DFT-r2SCAN predicts that geikielite (MgTiO3) (space group R-3, rhombohedral) (under an applied pressure of 2.5 GPa) (remark: doubtful) has a hole mass (harmonic mean over directions) of 2.389 m_e.

MACE-MPA-0 (machine-learned potential) gives MnSe (space group P6_3/mmc, hexagonal) (ε_biax = +1.5% in the (10-10) plane) a lowest optical phonon at the zone centre (negative if imaginary) of 102.9 cm⁻¹.

PET-MAD-S 1.6 (machine-learned potential) gives In4NP3 (space group R3m, rhombohedral) a shear modulus (Hill average) of 33.48 GPa, a Young's modulus (Hill average) of 87.40 GPa, an elastic constant C11 of 124.0 GPa, an elastic constant C12 of 51.40 GPa, an elastic constant C13 of 43.05 GPa and an elastic constant C33 of 150.9 GPa.

DFT-PBEsol gives MgSnCd2Se4 (space group C2/m) (at 12 GPa) a volume of 20.2 Å³/atom.

SevenNet-0 (machine-learned potential) predicts that CoPtAsI (space group P3m1, trigonal) has a lowest optical phonon at the zone centre (negative if imaginary) of 43.12 cm⁻¹.

DFT-PBE predicts that Cd4MnSe5 (space group R3m, rhombohedral) (under an applied pressure of 2 GPa) has a net moment of 0.50 μB/atom.

PBE+D3(BJ) gives TiSnSe4 (space group P-3m1, trigonal) (ε_biax = +1.5% in the (0001) plane) a volume of 23.5 Å³/atom.

DFT-PBEsol predicts that Li4CoZnIn2 (space group R3m) (-1.6% biaxial strain in the (10-10) plane) has a lattice constant c of 21.40 Å, a density of 5.332 g/cm³, a mean distance to the nearest neighbour of 2.606 Å, a shortest distance from In to its first shell of neighbours of 2.570 Å, a longest distance from In to its first shell of neighbours of 3.234 Å and a strain normal to the (10-10) plane of 0.987 %.

DFT (LDA) gives PrMn3C2 (space group P6/mmm, hexagonal) a largest spin moment on one atom of 0.000 μB.

DFT-PBEsol predicts that a freestanding sheet of Zn3CdBr8 (keeping the Zn3CoBr8 lattice) has an electron affinity of 3.40 eV.

SevenNet-l3i5 (machine-learned potential) predicts that YTaS4 (space group C2/c) has a volume of 22.0 Å³/atom.

HSE06@PBE predicts that CdHgZn2Te4 (space group I-4) (+0.75% uniaxial strain along [110]) has a theoretical band gap of 1.31 eV.

DFT (LDA) predicts that Zn2GeO3 (space group P3m1, trigonal) has a volume of 12.6 Å³/atom.

PET-OMAD-S (machine-learned potential) predicts that HfTiB2 (space group R-3m, rhombohedral) has a bulk modulus of 152 GPa.

PET-MAD-S 1.6+D3(BJ) (machine-learned potential) predicts that Sn5MgO6 (space group P4mm) (at 4 GPa) has a volume of 15.5 Å³/atom.

DFT-PBEsol gives Fe2CoNi5 (space group Pmmm, orthorhombic) (ε_biax = -2.4% in the (100) plane) a volume of 10.4 Å³/atom.

WC gives Si3GeSn2 (space group Imm2, orthorhombic) a theoretical band gap of 0.00 eV.

DFT-PBEsol gives SnSiO4 (space group Cmmm) (at 3 GPa) a hole mass (harmonic mean over directions) of 1.356 m_e.

DFT-PBE gives Nb5Fe4Si4 (space group I4/m, tetragonal) a theoretical gap between filled and empty bands at the mesh's k-points, which can be wider than the band gap (0 if under 0.1 eV) of 0.00 eV.

DFT-r2SCAN gives GeSi2O6 (space group C2, monoclinic) a lowest optical phonon at the zone centre (negative if imaginary) of 126.9 cm⁻¹.

HSEsol predicts that a sheet of Pb3Ge5S3Se5 (remark: doubtful) has an electron affinity of 4.25 eV.

PET-OMAD-S (machine-learned potential) predicts that HfMoSi4 (space group Cmme, orthorhombic) has a lowest optical phonon at the zone centre (negative if imaginary) of 87.79 cm⁻¹.

revPBE+D3(BJ) gives 2H-SnS2 (space group P-3m1) (-3.6% biaxial strain in the (0001) plane) an energy relative to the unstrained cell of 28.52 meV/atom and a mean in-plane stress, positive in tension of -6.269 GPa.

DFT-PBE predicts that Fe2NiSi (space group F-43m, cubic) (under an applied pressure of 15 GPa) has a volume of 10.6 Å³/atom.

DFT-r2SCAN predicts that HfCoNiSi2 (space group I-4m2, tetragonal) (ε_biax = +1.5% in the (100) plane) has a theoretical band gap of 0.00 eV.

MS2 predicts that CoNi3Ge2Si2 (space group Pm) has a volume of 12.3 Å³/atom.

PET-OMAD-S (machine-learned potential) predicts that TaW3Ag (space group Cm) (-2% uniaxial strain along [001]) has a volume of 16.0 Å³/atom.

DFT-PBE gives EuGa2S2Se2 (space group Pm, monoclinic) ((001) plane strained biaxially by +3%, remaining dimensions unchanged) a largest spin moment on one atom of 6.660 μB, an energy relative to the unstrained cell of 8.408 meV/atom and a mean in-plane stress, positive in tension of 1.753 GPa.

DFT-PBE predicts that CuSn4AuBi4 (space group C2, monoclinic) (ε_biax = +0.8% in the (001) plane) has a lattice constant a of 6.736 Å, a lattice constant b of 12.76 Å, a lattice constant c of 6.561 Å, a density of 9.253 g/cm³, a mean distance to the nearest neighbour of 2.894 Å and a shortest distance from Sn to its first shell of neighbours of 2.789 Å.

DFT-r2SCAN gives pyrochlore In2Ge2O7 (ε_biax = -1% in the (001) plane) a mean electron mass of 0.23 m_e.

DFT-PBEsol predicts that CuIn2SnO6 (space group P-6m2, hexagonal) (under an applied pressure of 20 GPa) has a theoretical band gap of 0.00 eV.

DFT (LDA) predicts that half-Heusler NiMnSb (space group F-43m, cubic) has a volume of 15.8 Å³/atom. As measured, it has a volume of 17.16 Å³/atom (diffraction).